DFT results

WC run on Fe2CoCu in I4/mmm finished: magnetization M = 1.63 Bohr magnetons per atom
DFT-PBE run on EuGa3Al in I4mm, +1.6% uniaxial strain along [001] finished: magnetization M = 1.37 Bohr magnetons per atom
DFT (r2SCAN) run on L12 Pt₃Mn in Pm3̄m finished: magnetization M = 1.16 Bohr magnetons per atom [experiment: saturation moment per atom 1.03 μB (Cu3Au type, 77 K)]
r2SCAN+rVV10 run on CdI2-type FeBr2 in P-3m1, -2% uniaxial strain along [11-20] finished: magnetization M = 1.33 Bohr magnetons per atom [experiment: unstrained FeBr2 (P-3m1): saturation moment per atom 1.416 μB (in a saturating field, 4.2 K, magnetization above the metamagnetic transition at 3.15 T)]
DFT (LDA) run on PbBiFeTiO₆ in Imm2, -1% biaxial strain in the (100) plane finished: magnetization M = 0.50 Bohr magnetons per atom
DFT-PBEsol run on Gd₂AuSb₄ in P4̄m2 finished: magnetization M = 1.96 Bohr magnetons per atom
DFT-PBEsol run on MnMoN₂ in P6̄m2, on the lattice of WMoN2 finished: magnetization M = 0.88 Bohr magnetons per atom
DFT-PBE run on Zr₃VS₈, sheet finished: magnetization M = 0.08 Bohr magnetons per atom
RPBE run on MnNiBAs in Pm, at 6 GPa finished: magnetization M = 0.25 Bohr magnetons per atom
vdW-DF-C09 run on BiFeO₃ in R3m finished: magnetization M = 0.00 Bohr magnetons per atom [experiment: BiFeO3 (perovskite): saturation moment per atom 0.01 μB (in a saturating field, 5 K, weak ferromagnetism of canted antiferromagnet, epitaxial film, SQUID magnetometry)]
DFT (r2SCAN) run on GdRuNiSi₂ in I4̄m2, +2.25% uniaxial strain along [001] finished: magnetization M = 1.45 Bohr magnetons per atom
vdW-DF-C09 run on Ti₂CoCu in P4/mmm finished: magnetization M = 0.00 Bohr magnetons per atom
WC+U run on MnSbS₂Br in C2/m, spins ferromagnetic finished: magnetization M = 1.00 Bohr magnetons per atom
DFT-PBE run on Y₃Co₈Sn₄ in P6₃mc finished: magnetization M = 0.49 Bohr magnetons per atom [experiment: saturation moment per atom 0.1693 μB (polycrystal, 2 K, isothermal magnetisation)]
DFT-PBEsol run on ScBiTi₂O₆ in R3 finished: magnetization M = 0.19 Bohr magnetons per atom
PBE+U run on YLu₂Fe₃O₉ in Cmc2₁ finished: magnetization M = 0.00 Bohr magnetons per atom